| formula | symmetry | case | expt. | theory | cell volume per atom [Å³/atom] |
|---|---|---|---|---|---|
| CPb3 | P-4m2 | +1% biaxial strain in the (001) plane | - | GGA-PBE | 29.3 |
| ordered Al0.5Ga1.5O3 | Cm | - | - | PET-MAD-S 1.6 (machine-learned potential) | 10.2 |
| Ga3P2N | Cmc2_1 | - | - | GGA-PBEsol | 16.7 |
| MgKSb | P4/nmm | ε_biax = -1% in the (001) plane | unstrained MgKSb (P4/nmm): volume = 31.65 Å³/atom (diffraction) | GGA-PBE | 32.2 |